- L21 TiCo₂Al, +3.6% isotropic strain within the (001) plane: EAM (force field) strain energy 0.919 meV per atom, mean in-plane stress (negative in compression) 0.837 GPa
- Ge₂Te₃ (R-3m): r2SCAN+rVV10 unit-cell parameter a 3.992 Å, c-axis length 29.72 Å, ρ_calc 6.413 g cm⁻³, ⟨dNN⟩ 2.822 Å
- AlInN₂ (P-4m2): DFT (PBEsol) volume 12.8 Å^3/atom
- Ti₂TaNbC₄ (P4mm): DFT-LDA volume 10.3 Å^3/atom
- InGaTe₂ (R-3m): r2SCAN meta-GGA electron-phonon resistivity at 300 K 27.3 μΩ·cm
- MgHfRuPt (F-43m): DFT-LDA calculated energy band gap 0.00 eV
- Si₃C (P-3m1): vdW-DF2 (remark: without LO-TO splitting) highest Γ-point phonon frequency 706 cm^-1
- Zn₄SeTe₃ (P3m1): revTPSS conduction-band effective mass 0.12 m0
- Ti₃VC₂N₂ (P4mm): HISS D(E) averaged from about 0.2 eV below to about 0.2 eV above EF 0.261 states/eV per atom
- C₂HgN₂ (I-42d), 2 GPa: PET-OMAD-S+D3(BJ) (machine-learned potential) min. optical phonon freq. at Γ (imag. as negative) 35.86 cm^-1
- Ga₂TeSe (R3m), +3% isotropic strain within the (0001) plane: rev-vdW-DF2 volume 28.8 Å^3/atom
- Ga₃NPSb (P3m1), 6 GPa: HSE06 hybrid DFT min. optical phonon freq. at Γ (imag. as negative) 42.72 cm^-1
- Ga₄N₂PAs (R3m), cell parameters taken from Al₄N₂PAs: r2SCAN+SOC D(E) averaged from about 0.2 eV below to about 0.2 eV above EF 0.057 states/eV per atom
- LiLuS₂ (I4₁/amd): DFT (PBEsol) conduction-band effective mass 0.33 m0
- ScAl₄Sb₅ (I-4): DFT (PBEsol) low-frequency dielectric constant 13.8
- TiRhZn (P4mm): PET-OMat-S (machine-learned potential) formation energy from the elements -0.52 eV/atom
- MgSr2Zn (Fm-3m): HSE06 hybrid DFT K0 21 GPa
- Rb₂TlInO₄ (P2/m), biaxially strained by +2% in the (010) plane, cell otherwise fixed: TM strain energy 7.098 meV per atom, mean in-plane stress (negative in compression) 3.633 GPa
- Li₂ThPbSe₄ (P2/m): DFT (PBEsol) K0 39 GPa
- BaPb₂ (Pnma): HSE06 hybrid DFT (remark: doubtful: the gap is so narrow that the bands may be crossed or inverted) calculated energy band gap 0.09 eV
- GaCl₂I (C2/m), 1.5 GPa: HSE06+D3 calculated energy band gap 4.04 eV
- Ba₄Ra₂As₃I₃ (P-1): DFT (PBEsol) formation energy from the elements -1.52 eV/atom
- AlN (F-43m), +3% isotropic strain within the (001) plane: DFT (PBEsol) volume 10.7 Å^3/atom; vs observed: unstrained AlN (P63mc): volume = 10.43 Å³/atom (diffraction)
- V₈MoWAl₂ (I4/mmm): vdW-DF3-opt1 volume 13.7 Å^3/atom